DFT results

| Compound | Symmetry | Case | Method | Result | experiment |
|---|---|---|---|---|---|
| BaAg2SnSe4 | I-42m | - | HSE12s | calculated electronic band gap 0.77 eV | BaAg2SnSe4 (I222): band gap 1.42 eV (298 K, diffuse reflectance) |
| Cr₃AlN₂ | P6₃/mmc, hexagonal | on the lattice of Ti3AlN2 | hybrid DFT (HSE06) | D(E) averaged from about 0.4 eV below to about 0.4 eV above EF 0.268 states/eV per atom; electron spin polarization in an energy window around EF 10.14 %; largest atomic spin magnetic moment 2.753 μB | - |